DFT results

crystal & space group & case & expt. & method & remark & density of states within about 0.2 eV of the Fermi level [states/eV per atom] & spin polarisation near the Fermi level [%] & largest spin moment on one atom [μB] \\
\hline
alpha-TiCl$_3$ & - & two-dimensional structure, 2L & - & rev-vdW-DF2 & - & 0.688 & 99.91 & 0.835 \\
tetragonal K1 Mn1 P1 & P4/nmm & - & ordered moment 3.96 μB (powder, for Mn, 12 K, neutron diffraction) & PBE & not the ground state & 0.735 & -43.46 & 1.720 \\